Computed values

formula & space group & functional & remark & result & measured \\
\hline
Co2Zn3Sb4 & C2/m, monoclinic & r2SCAN+rVV10 & - & formation energy per atom 0.00 eV atom⁻¹ & - \\
AgSbTe(111) & P2/c, monoclinic & r2SCAN+rVV10 & - & surface energy 0.33 J/m2 & - \\
Cu7MgRh6O14 & P-1, triclinic & r2SCAN & - & formation energy per atom -0.87 eV atom⁻¹ & - \\
Ag6MgMo10O33 & P1, triclinic & derived from the RPA on the spins' coupling (on r2SCAN+U's orbitals) & too small to rank the orders & RPA stabilisation of the most favourable antiparallel state with respect to the ferromagnet 1 meV per magnetic atom & - \\
magnesium niobate (MgNb2O6) & P3, trigonal & r2SCAN & - & formation energy per atom -2.90 eV atom⁻¹ & MgNb2O6 (Pbcn): formation enthalpy -2576 kJ/mol (powder, DSC heat of reaction of MgO with Nb2O5) \\
InGa2Ge3 & P3m1, trigonal & r2SCAN & - & formation energy per atom 0.04 eV atom⁻¹ & - \\
Bi4Se5 & C2/m & r2SCAN+rVV10 & - & V/N 29.7 Å^3/atom & - \\
CO2 & Pa-3 & HSE06 & - & calculated min. direct gap 8.63 eV & - \\